crystal, space group, system, expt., theory, remark, computed band gap [eV]
Sn₃Ge₃Si₄, Imm2, "uniaxially strained by +1.5% along [010], zero transverse strain", -, LDA, -, 0.00
GaIn₂AlO₆, R3, -, -, HSE06@PBE, -, 3.41
cassiterite (SnO₂), -, -, band gap = 3.5 eV (n-type electrode), HSE06@PBE, -, 2.82
TiS₂, P3̄m1, "uniaxially strained by +2.25% along [112̄0], zero transverse strain", "unstrained TiS2 (1T, P-3m1): band gap = 0.17 eV", WC, -, 0.00
Zr₂HfS₆, P3̄m1, "biaxially strained by -3.6% in the (101̄0) plane, cell otherwise fixed", -, PBEsol, -, 0.00
MoWTe₄, P6̄m2, -, -, LDA+SOC, -, 0.46
AgO4I, I-42m, +1% biaxial strain in the (001) plane, unstrained AgO4I (I41/a): band gap = 1.69 eV (direct), LDA, -, 0.16
LiNaS₂, P3m1, +0.75% biaxial strain parallel to (0001), -, WC, -, 1.14
Ge₇Si₅, P3m1, "biaxially strained by +3% in the (101̄0) plane, cell otherwise fixed", -, PBE, -, 0.00
ZrP2S6, Fdd2, on the lattice of TiP2S6, -, HSE06, -, 2.96
In₃PAs₂, P3m1, -, "In3PAs2 (alloy, F-43m): band gap = 0.7 eV (0 K, transmission edge and photoluminescence)", SCAN, -, 0.00
Ru₂P, Pnma, -1% biaxial strain parallel to (001), -, AM05, -, 0.00
MoWS₂Se₂, P3m1, +1.5% biaxial strain parallel to (0001), "MoWS2Se2 (alloy, P63/mmc): optical gap = 1.74 eV (nanostructure, UV-Vis absorbance)", GW (G₀W₀@LDA), doubtful, 1.10
Zr₂HfSiO₈, Amm2, -, -, PBE, -, 3.54
GaFe₆As, P6̄m2, in the ferromagnetic phase, -, LDA, -, 0.00
GeSi₅, Imm2, "uniaxially strained by +3% along [001], zero transverse strain", -, GW (G₀W₀@PBE), -, 0.92
AlGa₂N₃, P3m1, +2.4% strain applied along the [112̄0] axis, "AlGa2N3 (alloy, P63mc): band gap = 4.09 eV (film, photoluminescence peak)", HSE06@PBE, -, 3.83
GaCa₃, Fm3̄m, P = 2 GPa, -, BLYP, -, 0.00
Sn₂TiZrS₈, P2/m, -0.8% biaxial strain parallel to (001), -, LDA, -, 0.00
NiMnSr₂O₆, P4/mmm, -, -, HSEsol, -, 0.00
ZnGeTi₂O₆, R3, -1% biaxial strain parallel to (0001), -, r²SCAN, -, 1.48
PbHfSr₂O₆, P4/mmm, -, -, r²SCAN, -, 1.25
Al₂InPAs₂, Imm2, +2.4% biaxial strain parallel to (010), -, PBEsol, -, 0.87
Zn₃MgO₄, P3m1, -, "Mg0.25Zn0.75O (alloy, wurtzite, P63mc): band gap = 3.8 eV (film, 300 K, optical absorption)", HSE06@PBE, -, 2.80